Simulation summary

Compound; Space group; Case; experimental value; Theory; Remark; Result
NbIrP; P-62m; -; -; DFT-LDA; -; formation energy from the elements -0.84 eV/atom
trigonal Bi₂SrO₆; P3̄1m, No. 162; -; volume 15.77 Å³/atom (diffraction); r2SCAN meta-GGA; -; average volume per atom 16.0 Å3/atom
CaGe; Cmcm; on the lattice of CaSn; -; DFT (PBEsol); without LO-TO splitting; top zone-centre optical mode 157 cm^-1
Rb2Li2MgZnSe4; C222; -; -; DFT (PBEsol); -; low-frequency dielectric constant 9.9
YInN2; I-42d; -; -; DFT (PBEsol); -; K0 125 GPa
tetragonal WTi₂Si₂; P4/mbm, No. 127; -; -; DFT (PBEsol); -; formation energy from the elements -0.74 eV/atom
monoclinic LuK₃Br₆; C2/m, No. 12; -; -; RS-DDH; -; computed lowest direct bandgap 7.159 eV
K3RbBr4; Cmmm; -; -; DFT (PBEsol); -; low-frequency dielectric constant 5.4
Ga4Si3GeTe4; Cm; -; -; rVV10; doubtful: the gap is so narrow that the bands may be inverted; electron effective mass 0.15 m₀
Hg2Pb2SSeTe2; Cmm2; -; -; PET-OMAD-S (machine-learned potential); -; formation energy from the elements -0.16 eV/atom
tetragonal GaAlIn₂Se₄; I4̄2m, No. 121; -; -; SCAN+rVV10; -; "DOS within ~0.4 eV of EF 0.117 states/eV per atom; mixing enthalpy with respect to I4/mcm InGaSe₂ and I4/mcm InAlSe₂ 0.893 meV/atom"
rhombohedral InRh₂Fe; R3̄m, No. 166; -; -; HSE06 hybrid DFT; not the ground state; "DOS within ~0.4 eV of EF 0.346 states/eV per atom; largest single-site spin moment (m_max) 3.788 μ_B"
monoclinic CH₅NO₂; Pc, No. 7; -; -; DFT-LDA; -; computed lowest direct bandgap 4.488 eV
tetragonal MgSr₂O₂ClBr; I4mm, No. 107; -; -; MS1; -; hole conductivity effective mass (directional harmonic mean) 1.613 m₀
InGa4P2Sb3; I-4m2; -; -; r2SCAN meta-GGA; -; "volumetric mass density 5.167 g/cm3; mean nearest-neighbour (NN) spacing 2.550 angstrom; unit-cell parameter a 4.211 angstrom; unit-cell edge length c 29.75 angstrom; average of the 4 shortest interatomic distances from the Sb site 2.626 angstrom"
hexagonal AgZrIn; P6₃/mmc, No. 194; -; -; TM; -; DOS within ~0.2 eV of EF 0.752 states/eV per atom